When monoclinic Mn₃CoB₄ (Pm, No. 6) is calculated with DFT (PBEsol), the V/N is 8 Å3/atom.
We ran DFT (PBEsol) on B-tantalum pentoxide (+2.25% biaxial strain in the (010) plane) and found that its V/N is 12 Å3/atom. Measurements on unstrained Ta2O5 (Pmmm) find a volume of 12.73 Å³/atom (diffraction).
We ran MACE-MPA-0 (machine-learned potential) on monoclinic RuNiSi₂ (P2₁, No. 4) (-2% uniaxial strain along [010]) and found that its V/N is 12 Å3/atom.
We ran PET-OMAD-S (machine-learned potential) on In2GaAlSb4 (Pm) and found that its V/N is 32 Å3/atom.